Computed values

formula  space group  system  theory  remark  result  lab value
GaNbSi22O48  P1  -  r2SCAN+rVV10  -  volume 12.6 Å³ per atom  -
SnGeSiO6  P42nm, no. 102  -  HSE06  -  calculated least direct gap 4.13 eV; calculated band gap with spin-orbit coupling 4.13 eV; density 6.07 g/cm³; energy above competing phases 134 meV/atom  -
Al2SbAs  Pmc21, no. 26  -  r2SCAN+rVV10  -  volume 25.8 Å³ per atom  -
GaPd2Ca2  C2/c, no. 15  -  r2SCAN  -  net magnetic moment 0.00 μB per atom  -
TiSn2O6  Pbcn  -  HSE06  -  calculated least direct gap 4.41 eV; calculated band gap with spin-orbit coupling 4.41 eV; density 6.28 g/cm³; energy above competing phases 29 meV/atom  -
V2ZnO6  C2/m, no. 12  -  HSE06  -  formation energy -2.21 eV per atom  -
V7NbAg7GdO8F32  P1, no. 1  -  r2SCANh  the magnetic order is undecided  net magnetic moment 0.16 μB per atom  -
Tc2Ti13Hf2Ca15O48  P1, no. 1  -  HSE06  -  calculated band gap 2.12 eV  -
AlPt5Hf  P4/mmm, no. 123  (113)-oriented surface  r2SCAN  -  work function 4.98 eV  -
Y2KPTe2  P-3m1, no. 164  -  r2SCAN+rVV10  -  net magnetic moment 0.00 μB per atom  -
BiSbSe3  Pnma, no. 62  -  HSE06+D3  -  volume 26.0 Å³ per atom  -
ZnMgSe2  P-4m2, no. 115  -  HSE06  -  calculated least direct gap 2.79 eV; calculated band gap with spin-orbit coupling 2.65 eV  -
Lu2O2S  P-3m1, no. 164  -  HSE06  -  calculated band gap 4.21 eV  band gap = 4.48 eV (powder, diffuse reflectance)
SnAlAgSe4  Imma, no. 74  substitutional Be impurity at the Al site  the study of a defect (r2SCAN, against HSE06's band edges)  -  defect's formation energy in mid-gap, under the growth that favours it 1.58 eV  -
NiLiSi  P4/nmm, no. 129  -  r2SCAN  -  shear modulus 27 GPa; Young's modulus 69 GPa  -
ZnHfO3  R3c  -  r2SCAN  -  bulk modulus 184 GPa  -